Calculated properties

trigonal Ca2PbBr6 (P-31m) by r²SCAN+D3(BJ) → harmonic average of the effective mass of holes over crystal directions 1.222 m_0, arithmetic mean of the Voigt and Reuss shear moduli 8.03 GPa, polycrystalline Young's modulus (Hill) 20.58 GPa, C11 38.51 GPa, C12 11.17 GPa
trigonal Ga6Te2Se3S (P3m1) by rev-vdW-DF2 → harmonic average of the effective mass of holes over crystal directions 0.248 m_0, arithmetic mean of the Voigt and Reuss shear moduli 18.15 GPa, polycrystalline Young's modulus (Hill) 44.98 GPa, C11 83.73 GPa, C12 21.20 GPa
orthorhombic CsRbAgBi (Amm2) by r2SCAN meta-GGA → harmonic average of the effective mass of holes over crystal directions 2.917 m_0, arithmetic mean of the Voigt and Reuss shear moduli 5.23 GPa, polycrystalline Young's modulus (Hill) 13.98 GPa, structural energy difference relative to the P21/m form 10.27 meV/atom, isotropic Poisson ratio (VRH) 0.336
tetragonal K2BaTa2O7 (I4/mmm), in the K2SrTa2O7 lattice by DFT (PBEsol) → harmonic average of the effective mass of holes over crystal directions 1.569 m_0
BeCd3S4 (I-42m), +2% uniaxial strain along [110] by DFT (PBEsol) → harmonic average of the effective mass of holes over crystal directions 0.380 m_0, total energy per atom referenced to zero strain 1.721 meV/atom, uniaxial stress (tension positive) 1.355 GPa
trigonal InSbSe3 (P3m1) by DFT-LDA (remark: doubtful: the gap is so narrow that the bands may be inverted) → harmonic average of the effective mass of holes over crystal directions 0.337 m_0
4H-SiC (P63mc), +3.6% shear strain between [1-100] and [0001] by r2SCAN meta-GGA → harmonic average of the effective mass of holes over crystal directions 0.604 m_0, total energy per atom referenced to zero strain 7.214 meV/atom, shear stress σ_s 6.211 GPa; vs lab value: unstrained SiC (4H, P63mc): hole mass 1 m_e (density-of-states)
orthorhombic bismuth niobate (BiNbO4) (Cmc2_1) by r2SCAN meta-GGA → harmonic average of the effective mass of holes over crystal directions 1.474 m_0
Al2SeS, nanosheet, in the Ga2SeS lattice by r2SCAN meta-GGA → harmonic average of the effective mass of holes over crystal directions 2.603 m_0
tetragonal SrCu2O2 (I4_1/amd), +1.5% (100) biaxial strain by r2SCAN meta-GGA → harmonic average of the effective mass of holes over crystal directions 0.808 m_0, total energy per atom referenced to zero strain 3.305 meV/atom, average of the two in-plane principal stresses (tension taken as positive) 2.485 GPa
BaGe3Te4 (Pm) by DFT-LDA → harmonic average of the effective mass of holes over crystal directions 0.426 m_0
orthorhombic Sr3NbN3 (Cmcm) by HSE06 hybrid DFT (remark: doubtful) → harmonic average of the effective mass of holes over crystal directions 1.271 m_0
MnO2 (I4/m) by AM05 (remark: not the ground state) → harmonic average of the effective mass of holes over crystal directions 5.045 m_0, maximum local spin moment 2.723 Bohr magnetons; vs lab value: MnO2 (rutile, P42/mnm): ordered moment 2.34 μB (for Mn, neutron scattering)
B3 beryllium selenide, -2% (111) biaxial strain by WC → harmonic average of the effective mass of holes over crystal directions 0.349 m_0, total energy per atom referenced to zero strain 8.413 meV/atom, average of the two in-plane principal stresses (tension taken as positive) -4.104 GPa
trigonal Pb2SnS2Te (P3m1) by r2SCAN meta-GGA (remark: doubtful) → harmonic average of the effective mass of holes over crystal directions 0.114 m_0
rhombohedral Pb4GeSe3Te2 (R-3m) by r2SCAN meta-GGA (remark: doubtful) → harmonic average of the effective mass of holes over crystal directions 0.114 m_0